Computed values

scheelite-type BaWO4 | PBEsol | ΔHf: -2.70 eV per atom; vs experiment: formation enthalpy = -407.7 kcal/mol (298 K)
Nb2OC [Imm2] | PBEsol | unit cell dimension a: 2.923 angstrom | cell length b: 2.936 angstrom | lattice parameter c: 10.30 angstrom
Pb4SnSe5 [I4/mmm] | vdW-DF-cx (remark: doubtful: the gap is so narrow that the bands may be crossed or inverted) | calculated minimum direct energy gap: 0.040 eV
In2GeSiO7 [Cm] | MACE-MPA-0 (machine-learned potential) | ΘD (elastic): 450.5 K
TiNiSi2 [Pmmm], substitutional Zn impurity at the Ni site (Zn_Ni), 1 in every 8 substituted | AM05 (remark: doubtful: it includes the strain energy of another functional's geometry) | energy of substitution: 0.73 eV
B2SbAs [R3m], neutral B vacancy defect (v_B) (next to 1 As and 3 Sb), 32 atoms/cell | PBEsol0 | calculated gap between the highest occupied and lowest unoccupied levels: 0.000 eV
Li2NaAgS2 [P-4m2], substitutional Zn impurity at the Li site (Zn_Li) (site 2 of 2), 1 in every 8 substituted | PBEsol (remark: doubtful) | M_tot per cell: 0.011 μB | highest spin magnetic moment among all atomic sites: 0.003 μB
Hf2SnS6, neutral Hf vacancy defect (v_Hf) in a sheet, 27 atoms/cell | PBEsol (remark: doubtful) | CBM depth below vacuum: 5.28 eV
ZrTa3C4 [Pm-3m] | PET-OMAD-S (machine-learned potential) | Hill shear modulus: 157.5 GPa | VRH Young's modulus: 398.5 GPa | alloy formation enthalpy from the Fm-3m parent compounds TaC and ZrC: -23.05 meV/atom | νH: 0.265 | polycrystalline longitudinal sound velocity: 6.271 km/s | transverse elastic wave velocity in the polycrystal: 3.544 km/s
In2NP [Pmc21], (110) surface, 16.6 Å film | PBEsol | average nearest-neighbor distance: 2.232 angstrom | vertical distance between the film's topmost and bottommost nuclei: 15.32 angstrom | smallest interatomic separation: 2.030 angstrom
WMoO6 [Amm2], neutral H interstitial, 32-atom cell | PBE (remark: doubtful) | M_tot per cell: 0.000 μB | highest spin magnetic moment among all atomic sites: 0.000 μB
BaSrTi2O6 [P4mm], neutral Ti vacancy defect (v_Ti) (6-fold site), 40 atoms/cell | PBE (remark: doubtful: the moment doesn't fit the electron count, so bands are partly filled on this k-mesh) | M_tot per cell: 2.553 μB | highest spin magnetic moment among all atomic sites: 0.335 μB
HgZnSnS4 [I-4] | HSE06 | calculated energy band gap: 2.34 eV
BaTaSbO6(11-20) slab [P312], slab thickness = 8.1 Å | PBE | CBM depth below vacuum: 4.83 eV
RhNiAs [P4/nmm], neutral As vacancy, 24-atom cell | PBEsol (remark: doubtful) | N(E) within ~0.4 eV of EF: 0.662 states/eV per atom
InAlO3(11-20) slab [R3c], slab thickness = 10.4 Å | HSE06 | calculated energy band gap: 3.21 eV
GaAlB2N4 [P3m1] | LDA | average volume per atom: 8.2 Å3/atom
1T-PtSe2 [P-3m1], 2D sheet, N = 2 layers | PBE+D3(BJ) | CBM depth below vacuum: 4.59 eV
Mo2S2SeTe [P3m1], neutral Te vacancy defect (v_Te), 24 atoms/cell | rSCAN | calculated gap between the highest occupied and lowest unoccupied levels: 0.000 eV
BiSbSe3 [R3m], 2D sheet, N = 3 layers | rev-vdW-DF2 (remark: doubtful) | CBM depth below vacuum: 5.27 eV
Td-WSe2 [Pmn2_1], 2D sheet, N = 2 layers | PET-OMat-S+D3(BJ) (machine-learned potential) | cleavage energy Ecl: 0.56 J/m²
GeO2 [I4_1/amd], neutral O vacancy defect (v_O), supercell of 30 atoms, under germanium-rich conditions | PBE+D3(BJ) (remark: doubtful: it includes the strain energy of another functional's geometry) | defect formation enthalpy ΔHf: 1.82 eV
HfZrO4 [Pc], N substituting for O (site 2 of 4), 6.25% N | mBJ | M_tot per cell: 1 μB | highest spin magnetic moment among all atomic sites: 0.551 μB
RuPtNi2Si4 [Pm] | r2SCAN | calculated energy band gap: 0.00 eV
Ge3Si3N8 [R3] | PBE | unit cell dimension a: 9.442 angstrom | lattice parameter c: 5.795 angstrom
BiSbTe3 [P2/m], 2D sheet, N = 2 layers | vdW-DF-cx | valence band maximum below the vacuum level: 4.91 eV
Ag6BiSbSe6 [R3] | PBE | mass density: 6.671 g/cc | average nearest-neighbor distance: 2.614 angstrom | unit cell dimension a: 11.84 angstrom | lattice parameter c: 8.928 angstrom | average distance from Sb to its 3 nearest neighbors: 2.633 angstrom | average distance from Bi to its 3 nearest neighbors: 2.762 angstrom
Bi3SbS2Te4 [Cm], 2D sheet, 1 monolayer | rev-vdW-DF2 (remark: doubtful) | valence band maximum below the vacuum level: 5.49 eV
CuInSeS [Cc] | PBEsol (remark: doubtful: the gap is so narrow that the bands may be crossed or inverted) | calculated minimum direct energy gap: 0.052 eV; vs experiment: CuInSeS (I-42d): band gap = 1.25 eV (powder, diffuse reflectance)
rock-salt CsCl [Fm-3m], (110) surface, 12.2 Å film | PBEsol+D3(BJ) | CBM depth below vacuum: 1.22 eV
WMoGe2Si2 [P4mm], neutral Ge vacancy defect (v_Ge) (next to 1 Mo, 5 Si and 4 W), 24 atoms/cell | r2SCAN | N(E) within ~0.4 eV of EF: 0.354 states/eV per atom
alpha-SnSe [Pnma], 2D sheet, N = 4 layers | HSE06@PBE | calculated minimum direct energy gap: 1.309 eV; vs experiment: bulk SnSe (orthorhombic (GeS-type, Pnma)): smallest direct gap = 1.07 eV (single crystal, 20 K, photoreflectance)